{"formula": "rhombohedral CuRh₃Y₂", "sg": "No. 166", "xc": "DFT-PBEsol", "bulk modulus [GPa]": 155}
{"formula": "SrAu4Sb", "sg": "F-43m", "case": "neutral Sr-on-Sb antisite, 24-atom cell", "xc": "DFT-r2SCAN", "DOS within ~0.4 eV of EF [states/eV per atom]": 0.224}
{"formula": "Sr2MnTe2F2", "sg": "P-4m2", "case": "neutral Sr-on-Mn antisite, 28-atom cell", "xc": "PBEsol+DMFT", "max. long-lived d moment (PM state) [μB]": 4.814, "max. d-shell μ_inst [μB]": 4.834}
{"formula": "cubic CuCa₄", "sg": "No. 221", "case": "palladium incorporated on the copper sublattice (PdCu), 1 of 8 replaced", "xc": "DFT-HSE06", "DOS within ~0.4 eV of EF [states/eV per atom]": 0.747}
{"formula": "tetragonal IrHf₄As", "sg": "No. 124", "xc": "DFT (LDA)", "theoretical band gap [eV]": 0.00}
{"formula": "PtPd3", "sg": "I4/mmm", "case": "(100) surface, 3.9 Å film", "xc": "PET-OMAD-S (machine-learned potential)", "γ_surf [J/m2]": 1.84}
{"formula": "B2 VRu", "sg": "Pm-3m", "case": "(110) surface, 16.8 Å film", "xc": "SOGGA", "DOS within ~0.2 eV of EF [states/eV per atom]": 1.399}
{"formula": "HfPt3Se6Te2", "sg": "P3m1", "xc": "HSE06+D3(BJ)", "DOS within ~0.4 eV of EF [states/eV per atom]": 0.178}
{"formula": "Ti2PdAl8", "sg": "P4/mmm", "case": "Hf substituting for Ti, 1 in 8", "xc": "r2SCAN-L", "DOS within ~0.4 eV of EF [states/eV per atom]": 0.467}
{"formula": "CeAl", "sg": "Cmcm", "xc": "BEEF-vdW", "DOS within ~0.2 eV of EF [states/eV per atom]": 2.365, "degree of spin polarisation around EF [%]": 62.04, "maximum local spin moment [μB]": 0.779, "observed": "ordered moment 1.72 μB (polycrystal, for Ce, neutron scattering)"}
{"formula": "tetragonal MoTi₂N₃", "sg": "No. 123", "xc": "vdW-DF-C09", "DOS within ~0.4 eV of EF [states/eV per atom]": 0.747}
{"formula": "orthorhombic Al₆AgNiRu₂", "sg": "No. 38", "case": "neutral vacant ruthenium site (VRu) (next to 9 Al, 1 Ni and 4 Ru), 30-atom supercell", "xc": "DFT-HSE06", "DOS within ~0.4 eV of EF [states/eV per atom]": 0.202}
{"formula": "tetragonal AuPtLaSi₂(100)", "sg": "No. 129", "case": "thickness t = 6.5 Å", "xc": "DFT-PBEsol", "γ_surf [J/m2]": 1.48}
{"formula": "CdCsAs", "case": "(100)-cut slab, ≈9-Å-thick layer, indices in the ordered crystal's lattice basis", "xc": "DFT-r2SCAN", "theoretical band gap [eV]": 0.77}
{"formula": "triclinic Ag₃CsBr₆", "sg": "No. 1", "case": "neutral silver self-interstitial (Agᵢ), 30-atom supercell", "xc": "DFT-HSE06", "remark": "doubtful: a missing or small moment may come from starting with too little spin, or none", "theoretical energy gap between occupied and unoccupied states [eV]": 0.000}
{"formula": "cubic Mn₄TiSc", "sg": "No. 216", "xc": "DFT-r2SCAN", "remark": "doubtful", "a [Å]": 6.877}